{"compound": "Ga2Ni2Lu", "space_group": "I4/mmm, no. 139", "method": "DFT (r2SCAN)", "average volume per atom [Å^3/atom]": 15.6}
{"compound": "NaN3", "space_group": "R-3m", "system": "-0.8% biaxial strain in the (0001) plane", "method": "DFT (LDA)", "average volume per atom [Å^3/atom]": 13.3}
{"compound": "wurtzite SiGe", "space_group": "P63mc", "method": "MACE-MPA-0 (machine-learned potential)", "formation enthalpy [eV atom⁻¹]": 0.03}
{"compound": "cubic barium fluoride", "method": "DFT-PBEsol", "hole effective mass (harmonic mean over directions) [m_0]": 3.431, "modulus of rigidity (Hill average) [GPa]": 25.93, "Young's modulus E in the Hill approximation [GPa]": 68.34, "elastic stiffness constant C11 [GPa]": 96.64, "elastic stiffness constant C12 [GPa]": 45.51, "experiment": "shear modulus = 25.49 GPa (fluorite, single crystal, 298 K, Hill average of single-crystal constants, ultrasonic pulse), Young's modulus = 66.8 GPa (298 K, Hill average of single-crystal elastic constants), C11 = 88.5 GPa (300 K, ultrasonic pulse-echo), C12 = 40 GPa (300 K)"}
{"compound": "NbVCN", "space_group": "R3m, no. 160", "method": "DFT-PBE", "formation enthalpy [eV atom⁻¹]": -0.78}
{"compound": "hR3-calcium disilicide", "method": "AM05", "average volume per atom [Å^3/atom]": 21.9, "experiment": "CaSi2 (P-3m1): volume = 22.25 Å³/atom (diffraction)"}
{"compound": "indium phosphide", "system": "uniaxial strain ε = +1.2% along [111]", "method": "HSE03", "theoretical band gap [eV]": 1.21, "experiment": "unstrained InP (zinc blende, F-43m): band gap = 1.34 eV (300 K)"}
{"compound": "rock-salt CsH", "space_group": "Fm-3m", "method": "PET-OMAD-S (machine-learned potential)", "v_L (polycrystal) [km/s]": 2.234, "transverse elastic wave velocity in the polycrystal [km/s]": 1.349, "Θ_D (elastic) [K]": 142.0}
{"compound": "vacancy-ordered double perovskite Rb2SnCl6", "space_group": "Fm-3m", "method": "DFT-PBEsol", "average volume per atom [Å^3/atom]": 28.3, "experiment": "volume = 28.94 Å³/atom (diffraction)"}
{"compound": "Ni2B", "space_group": "I4/mcm", "method": "DFT-PBE", "theoretical band gap [eV]": 0.00, "experiment": "band gap = 0 eV (metallic, no gap)"}
{"compound": "B2PSb", "space_group": "R3m, no. 160", "system": "uniaxial strain ε = +1.5% along [0001]", "method": "DFT-PBEsol", "average volume per atom [Å^3/atom]": 14.8}
{"compound": "B2 AlPt", "space_group": "Pm-3m", "method": "DFT (r2SCAN)", "remark": "doubtful", "mean Fermi velocity ⟨v_F⟩ [10⁵ m/s]": 10.77}
{"compound": "silver", "system": "+0.75% isotropic strain within the (001) plane", "method": "DFT-PBEsol", "remark": "doubtful: the k-mesh, or the interpolation on it, may be too coarse", "average volume per atom [Å^3/atom]": 16.7, "experiment": "unstrained Ag (Fm-3m): volume = 17.06 Å³/atom (diffraction)"}
{"compound": "titanium orthosilicate", "space_group": "F-43m, no. 216", "method": "HSE03", "theoretical E_g^dir [eV]": 5.755}
{"compound": "GaBNP", "space_group": "P3m1", "system": "+3.6% biaxial strain in the (0001) plane", "method": "DFT-PBEsol", "bulk modulus [GPa]": 127}
{"compound": "SnAu2Y", "space_group": "Fm-3m, no. 225", "method": "PET-OMAD-S (machine-learned potential)", "modulus of rigidity (Hill average) [GPa]": 14.92, "Young's modulus E in the Hill approximation [GPa]": 42.54, "elastic stiffness constant C11 [GPa]": 100.0, "elastic stiffness constant C12 [GPa]": 93.82, "elastic stiffness constant C44 [GPa]": 36.17, "polycrystalline Poisson's ratio ν (Hill average)": 0.426}
{"compound": "TiKS2", "space_group": "P-3m1, no. 164", "method": "WC", "bulk modulus [GPa]": 67}
{"compound": "rock-salt zirconium nitride", "space_group": "Fm-3m, no. 225", "system": "+2.4% isotropic strain within the (001) plane", "method": "DFT-PBEsol", "product of resistivity and electron mean free path in the ab plane [10⁻¹⁶ Ω m²]": 6.982, "c-axis resistivity–mean free path product [10⁻¹⁶ Ω m²]": 6.513, "E(ε) − E(0) [meV atom⁻¹]": 24.80, "mean in-plane stress (negative in compression) [GPa]": 13.11}
{"compound": "Al6P5N", "space_group": "P31m, no. 157", "method": "PET-OMat-S (machine-learned potential)", "modulus of rigidity (Hill average) [GPa]": 50.17, "Young's modulus E in the Hill approximation [GPa]": 127.4, "highest zone-center phonon frequency of the computed cell [cm^-1]": 576.4, "ΔE_mix vs. P63mc AlN and P63mc AlP [meV atom⁻¹]": 79.20, "polycrystalline Poisson's ratio ν (Hill average)": 0.270, "Vickers hardness (empirical model) [GPa]": 7.575}
{"compound": "ordered Ta0.5Nb0.5Mo", "space_group": "Fm-3m, no. 225", "system": "using the TaWMo2 cell parameters", "method": "DFT-PBEsol", "elastic stiffness constant C44 [GPa]": 83.30, "Drude plasma energy ħω_p averaged over directions [eV]": 8.506, "product of resistivity and electron mean free path, averaged over directions [10⁻¹⁶ Ω m²]": 6.281, "polycrystalline Poisson's ratio ν (Hill average)": 0.331, "v_L (polycrystal) [km/s]": 5.756, "transverse elastic wave velocity in the polycrystal [km/s]": 2.893}
{"compound": "ordered Ga0.5Al0.5P", "space_group": "P-4m2, no. 115", "method": "PET-OMat-S (machine-learned potential)", "bulk modulus [GPa]": 78}
{"compound": "Ge2Si", "space_group": "I41/amd", "system": "+1% biaxial strain in the (001) plane", "method": "HSE06@PBE", "remark": "doubtful: a single step from semilocal orbitals may not be sound here", "theoretical E_g^dir [eV]": 0.805}
{"compound": "Cu2O", "space_group": "Pn-3m", "method": "DFT (LDA)", "theoretical band gap [eV]": 0.58, "experiment": "band gap = 2.2 eV (cuprite)"}
{"compound": "Al5NbTi2", "space_group": "P4/mmm, no. 123", "method": "DFT (r2SCAN)", "average volume per atom [Å^3/atom]": 15.9}